DFT results

At the LDA level, cobalt(II) telluride (CoTe) [P6$_{3}$/mmc, No. 194] shows a volume of 16.8 Å³ per atom. In experiments on unstrained Fe (Im-3m), the volume is 11.77 Å³/atom (300 K, diffraction). According to PET-OMat-S (machine-learned potential), hcp Fe [P63/mmc] (-0.75% biaxial strain in the (11-20) plane) has a volume of 10.1 Å³ per atom. At the SevenNet-l3i5 (machine-learned potential) level, AgSnGaF6 [P3] shows a volume of 15.3 Å³ per atom. At the PBEsol level, ordered Si$_{2.5}$Ge$_{1.5}$C [R3m, No. 160] (at 2 GPa) shows a volume of 16.0 Å³ per atom. At the PET-OMAD-S (machine-learned potential) level, Ga$_{6}$InAs$_{5}$Sb$_{2}$ [Imm2, No. 44] (under biaxial strain of -2% in the (001) plane) shows a volume of 24.5 Å³ per atom. At the PET-OMat-S (machine-learned potential) level, IrPt3Rh4 [R-3m] (at 3 GPa) shows a volume of 14.5 Å³ per atom. At the r2SCAN+rVV10 level, ordered GeSe$_{0.5}$Te$_{0.5}$ [R3m, No. 160] shows a volume of 26.8 Å³ per atom. At the PBEsol level, In2Ga2Al3N7 [R3m] shows a volume of 12.1 Å³ per atom.